## SrRu2B2 (Fddd), (110) surface
r2SCAN results
work function: 3.94 eV

## Mg₂Rh (No. 139), (110) surface
RPBE results
adsorption energy of CO by RPBE: -1.96 eV

## Ta₂W₅ (No. 166)
LDA results
shear modulus: 131 GPa
Young's modulus: 343 GPa

## Ba₃Ag₄Sn₄ (No. 71)
r²SCAN+rVV10 results
density: 7.05 g/cm³
energy above competing phases: 82 meV/atom
cohesive energy: 3.47 eV/atom
states at Fermi level: 0.74 per eV per atom

## antiperovskite Sr₃PbO, (110) surface
r²SCAN+rVV10 results
work function: 1.94 eV

## AgGa15Se40 (P1)
r²SCAN+rVV10 results
net moment: 0.00 μB per atom

## Gd₂ZrO₅ (No. 14)
HSE06 results
remark: the magnetic order is undecided
net moment: 0.00 μB per atom

## MgCdO2 (R-3m), interstitial Li
r2SCAN results
volume that one added Li atom takes up: 13.1 Å³
change of the cell's net moment with one Li atom added: 0.00 μB

## bismuth dioxide (No. 15)
r²SCAN, over all directions results
mean electron mass: 0.65 electron masses

## YPd8 (I4/mmm), (301) surface
r2SCAN results
remark: on (301), next to Pd
barrier to splitting adsorbed H2S in r2SCAN: 0.09 eV
transition-state energy for splitting H2S in r2SCAN: -0.696 eV

## La₃IrGe₂ (No. 62)
r2SCAN results
bulk modulus: 62 GPa

## In(TeO₃)F (No. 11)
r2SCAN results
volume: 15.8 Å³ per atom
experiment: In(TeO3)F (P21/c): volume 14.35 Å³/atom (293 K, diffraction)

## indium(I) sulfide (No. 166), (101̄4) surface
r²SCAN+rVV10 results
surface energy: 0.39 J/m²

## Ti₄MoC₅ (No. 166), dilute V dopant
r2SCAN results
heat of solution of V: -1.70 eV
heat of solution of V at saturation: -0.49 eV
change of volume by one atom of V: -2.8 Å³

## Pr₂SiP (No. 63)
r2SCAN results
shear modulus: 47 GPa
Young's modulus: 118 GPa

## MgMnSi₂O₆ (No. 15), (110) surface
r²SCAN+U results
ionization potential: 6.07 eV